Simulation summary

PET-OMat-S (machine-learned potential) gives TaSi2C3 (space group Imm2, no. 44) a shear modulus (Hill average) of 82.86 GPa, a Young's modulus (Hill average) of 217.9 GPa, a Poisson's ratio (Hill average) of 0.315, a longitudinal speed of sound in a polycrystal of 6.884 km/s, a transverse speed of sound in a polycrystal of 3.578 km/s and an elastic Debye temperature of 525.4 K.
MACE-MPA-0 (machine-learned potential) gives VIr5 (space group P4/mmm, no. 123) (on the lattice of VPt5) (remark: without LO-TO splitting) a highest zone-center phonon frequency of 181 cm⁻¹.
PBEsol+D3(BJ) gives Cd2MgSeTe2 (space group Imm2, no. 44) a calculated band gap of 0.87 eV.
GGA-PBEsol predicts that LaCu2P2 (space group P-3m1, no. 164) has a bulk modulus of 107 GPa.
GGA-PBEsol predicts that Ra2ZnF6 (space group P-3m1, no. 164) has a static dielectric constant of 14.4.
rVV10 predicts that NbMoS3Se (space group P3m1, no. 156) (-1.5% uniaxial strain along [11-20]) has a lowest optical phonon at the zone centre (negative if imaginary) of 23.33 cm⁻¹.
TPSS gives WPt2Ni (space group I4/mmm, no. 139) a formation energy of -0.24 eV per atom.
r²SCAN predicts that Ba2SrSc (space group P4mm) has a volume of 49.6 Å³ per atom.
r²SCAN-L gives SrSi2 (space group P6_3/mmc, no. 194) a calculated band gap of 0.00 eV. Experiment gives SrSi2 (P4332) a band gap of 0.04 eV (polycrystal, electrical transport).
MACE-MPA-0 (machine-learned potential) gives MgPt6Al (space group P4/mmm, no. 123) a shear modulus (Hill average) of 73.39 GPa, a Young's modulus (Hill average) of 195.6 GPa, an elastic constant C11 of 250.3 GPa, an elastic constant C12 of 166.9 GPa, an elastic constant C13 of 165.1 GPa and an elastic constant C33 of 258.8 GPa.
GAM gives BaAuNiGa (space group R3m, no. 160) a volume of 25.4 Å³ per atom.
rev-vdW-DF2 gives Nb2GaC (space group R3m, no. 160) a density of states within about 0.2 eV of the Fermi level of 0.400 states/eV per atom and a mean Fermi velocity of 4.680 10⁵ m/s.